monoclinic hafnium titanate in P21, neutral vacancy on the oxygen sublattice (VO) (site 1 of 4), 24-atom cell, from the pure elements / MACE-MPA-0 (machine-learned potential) / defect formation energy: 4.84 eV
epsilon-indium monoselenide / PBE+D3(BJ) / effective mass of electrons: 0.07 m_e; vs expt.: InSe (phase not stated): electron mass = 0.143 m_e
NbVO4 in Cmmm / r2SCAN (remark: doubtful: the run may have ended in a false, metastable or unconverged electronic or spin state) / mean density of states in a window of roughly ±0.4 eV centred on EF: 0.384 states/eV per atom / spin polarization near the Fermi level: 91.87 %
monoclinic HfTiS6 in Pm, freestanding sheet, 2 layers / LDA / computed band-gap energy: 0.21 eV
orthorhombic W2TiMoSe8 in Pmm2 / PBE+rVV10L (remark: doubtful: it includes the strain energy of another functional's geometry) / formation energy from the elements: -0.66 eV per atom
nickel(II) sulfide, thin film exposing the (001) face, about 14 Å thick / PBEsol / lattice parameter along the a axis: 3.291 Å / nearest-neighbor distance averaged over all atoms: 2.201 Å / vertical distance between the top and bottom atoms: 12.76 Å
monoclinic magnesium metasilicate in C2/m / MACE-MPA-0 (machine-learned potential) / GH: 57.37 GPa / Hill-averaged Young's modulus: 154.7 GPa / Poisson's ratio from the Hill-averaged bulk and shear moduli: 0.348 / polycrystalline longitudinal sound velocity: 8.348 km/s / vt (polycrystal): 4.029 km/s / Debye temperature ΘD from the average sound velocity: 638.1 K; vs expt.: MgSiO3 (Pbca): Poisson's ratio = 0.215 (295 K, Voigt-Reuss-Hill average of measured elastic constants); MgSiO3 (bridgmanite, Pnma): transverse speed of sound = 6.69 km/s; MgSiO3 (enstatite, Pbca): Debye temperature = 731 K (from elastic constants, from room-temperature mean sound velocity); MgSiO3 (enstatite, orthorhombic pyroxene): shear modulus = 75.7 GPa (298 K, isotropic average); MgSiO3 (perovskite, Pnma): longitudinal speed of sound = 10.94 km/s (298 K, isotropic average); MgSiO3 (phase not stated): Young's modulus = 90 GPa (ceramic)
Sn3S4Se2, neutral vacancy on the tin sublattice (VSn) (next to 3 S and 3 Se) in a sheet, 27-atom cell / PBEsol (remark: doubtful) / IP: 5.54 eV
GaAlInP3 in P3m1 / PBE+D4 / computed largest spacing between adjacent energy levels near the Fermi level: 1.126 eV / computed ε(lowest unoccupied) − ε(highest occupied): 1.126 eV
Zr3Si2, (100) film, about 11 Å thick / r2SCAN / computed band-gap energy: 0.00 eV
orthorhombic AlGaS2Te in Imm2, substitutional iodine impurity at the tellurium site (ITe) (next to 2 Ga), 1 in 6 / PBE / net spin magnetization integrated over the cell: 0.930 μB / highest spin moment of any atom: 0.180 μB
trigonal ScAlN2(11-20) in P3m1, 6.7 Å film / revPBE / IP: 4.03 eV
B2NAs in P3m1 / PBE / frequency of the highest optical mode at Γ in the computed cell: 937.9 1/cm
trigonal MgHgSe2(11-20) in P3m1, 4.3 Å film / PBE+D3 / IP: 5.88 eV
cubic RuCoNiAl in F-43m, neutral aluminum-on-nickel antisite (AlNi), 32-atom cell / MS2 / mean density of states in a window of roughly ±0.4 eV centred on EF: 0.634 states/eV per atom / spin polarization near the Fermi level: 19.39 % / net spin magnetization integrated over the cell: 12.99 μB / highest spin moment of any atom: 1.307 μB
Fe, (111) film, about 8 Å thick, with Co for the outermost Fe / PBEsol / workfunction: 5.33 eV
Ga4Te2SeS, sheet / HSE06+D3(BJ) (remark: doubtful) / conduction band minimum below the vacuum level: 3.70 eV
L12 Mg3Sn(1 1 1), 7.7 Å film / revPBE+D3(BJ) (remark: doubtful) / mean density of states in a window of roughly ±0.2 eV centred on EF: 0.387 states/eV per atom
Hf2CuZnSi4 in P-4m2, Cd substituting for Zn, 1 in 4 / MACE-MPA-0 (machine-learned potential) / substitutional energy: 1.13 eV
trigonal Hg6S3Se2Te in P3m1, neutral sulfur-on-selenium antisite (SSe) (site 1 of 2), 36-atom cell, from the pure elements / PBE / defect formation energy: 0.17 eV
GeSi7 in R3, In substituting for Ge, 1 in 4 / SevenNet-0 (machine-learned potential) / substitutional energy: 0.40 eV
monoclinic KLaTi2O6 in Cm, neutral vacancy on the oxygen sublattice (VO) (site 1 of 4), 30-atom cell, from the pure elements / SevenNet-l3i5 (machine-learned potential) / defect formation energy: 4.75 eV
orthorhombic silica(1 1 0) in C2221, 8.8 Å film / SCAN (remark: doubtful: it includes the strain energy of another functional's geometry) / surface energy γ: 1.74 J m⁻²; vs expt.: SiO2 (amorphous): mean surface energy = 0.26 J/m² (siloxane (Si-O-Si) surface)
CsRbPdCl6 in F-43m, neutral Cl vacancy, 36-atom cell / r2SCAN (remark: doubtful) / net spin magnetization integrated over the cell: 0.998 μB
B1 yttrium bismuthide, neutral yttrium interstitial (Y_i), 32-atom cell / PBE / mean density of states in a window of roughly ±0.4 eV centred on EF: 0.298 states/eV per atom
beta-Si3N4 in P63/m / PBE0@PBE / computed band-gap energy: 6.42 eV; vs expt.: Si3N4 (amorphous): band gap = 5.0 eV (approximate value)
monoclinic WGeSi in Cm, substitutional bismuth impurity at the silicon site (BiSi) (next to 5 Ge and 5 W), 1 in 12 / PBEsol / substitutional energy: 3.57 eV
zinc blende boron phosphide(1 1 0) in F-43m, 20.9 Å film / vdW-DF-C09 / computed Eg (direct): 1.410 eV; vs expt.: BP (F-43m): smallest direct gap = 4.25 eV (film, photo- and electroreflectance)
hexagonal niobium diselenide in P63/mmc / PBE+D3(BJ) / average volume per atom: 20.5 A^3/atom; vs expt.: volume = 21.44 Å³/atom (diffraction)
rhombohedral gallium telluride in R3m, freestanding sheet, 4 layers / HSE06@PBE (remark: doubtful) / IP: 4.85 eV; vs expt.: GaTe (C2/m): ionisation energy = 4.95 eV
PbSO3 in Pnma, (001) surface, 10.2 Å film / LDA / IP: 6.23 eV
CoAg in R-3m / r2SCAN / mean density of states in a window of roughly ±0.4 eV centred on EF: 0.602 states/eV per atom / spin polarization near the Fermi level: -56.35 % / highest spin moment of any atom: 2.011 μB